Simulation summary

We ran GGA-PBEsol on tantalum niobium nitride (Ta2NbN3) [P-6] (+2% biaxial strain in the (10-10) plane, other dimensions held) and found that its E_strained − E_unstrained is 19.79 meV atom⁻¹ and its average in-plane stress (σxx + σyy)/2 (tensile > 0) is 14.09 GPa.
We ran GGA-PBEsol on In2GeSiO7 [Cm] (-1% biaxial strain in the (010) plane) and found that its volume is 12.3 Å³ per atom.
We ran GGA-PBE on barium titanium tin oxide (Ba3Ti2SnO9) [P4/mmm] (at 8 GPa) (remark: doubtful) and found that its orientationally averaged effective hole mass (harmonic average) is 1.168 m_0.
We ran LAK on TaMoN2 [P-3m1] and found that its density of electronic states g(E) within roughly 0.2 eV on either side of the Fermi level is 0.387 states/eV per atom and its average band velocity magnitude at EF is 6.272 10⁵ m/s.
We ran GGA-PBEsol on barium lead tin oxide (BaPbSn2O6) [I4mm] and found that its volume is 14.0 Å³ per atom.
When lithium bismuth zirconium selenide (LiBiZr2Se6) [Pmm2] (at 0.5 GPa) is calculated with PBE0, the computed electronic band gap is 1.73 eV.
When yttrium indium aluminum nitride (Y6InAlN8) [C2/m] is calculated with B3LYP+D3(BJ), the computed minimum direct energy gap is 2.300 eV.
We ran r²SCAN on titanium niobium nitride (TiNbN2) [P4/mmm] and found that its volume is 10.2 Å³ per atom.
When CoCu intermetallic [C2/m] is calculated with GGA-PBEsol, the ΔHf is 0.15 eV atom⁻¹.
We ran MACE-MPA-0 (machine-learned potential) on tantalum niobium nitride (TaNb7N8) [P2/m] and found that its shear modulus (VRH average) is 77.98 GPa and its isotropic Young's modulus in the Voigt–Reuss–Hill (VRH) scheme is 214.5 GPa.
When Hg2Cd2S3Se [P3m1] is calculated with SevenNet-l3i5 (machine-learned potential), the single-crystal elastic constant C44 is 12.37 GPa, the Poisson's ratio (Voigt–Reuss–Hill average) is 0.367, the longitudinal sound speed in the polycrystalline material is 3.369 km/s, the transverse sound velocity vt of the polycrystalline aggregate is 1.545 km/s and the Debye temperature derived from elastic moduli is 171.5 K.
We ran PET-MAD-S 1.6 (machine-learned potential) on cadmium tin fluoride (CdSnF6) [R-3] (+1.5% biaxial strain in the (0001) plane) (remark: doubtful: it relaxed to a cell whose proportions differ from the given one's by over 8%) and found that its volume is 15.2 Å³ per atom. When unstrained CdSnF6 (R-3) is measured, the volume is 15.06 Å³/atom (diffraction).